Computed values

[r2SCAN+D3(BJ)] triclinic C₁₁H₁₇NO₃ in P1, ε_[001] = -0.75%, uniaxial: calculated bandgap = 4.62 eV
[AM05] cubic BaSrTiRuO₆ in F4̄3m, ε_[111] = +4.5%, uniaxial: magnetic moment per atom = 0.19 μB/atom
[PBEsol+DMFT] cubic Mn₇Sn in Fm3̄m: largest screened d-shell local moment in the paramagnetic phase = 3.742 Bohr magnetons, maximum instantaneous local moment of a d shell = 3.852 Bohr magnetons
[GGA-PBEsol] monoclinic Na₃SbCo₂O₆ in C2/m, ↑↑ spin arrangement: lattice constant a = 5.393 Å, unit-cell parameter b = 9.072 Å, lattice constant c = 5.634 Å, volumetric mass density = 5.134 g cm⁻³, mean nearest-neighbour (NN) spacing = 2.114 Å [measured: Na3SbCo2O6 (C2/m): a = 5.365 Å (synchrotron powder X-ray diffraction, on the paper's own axes)]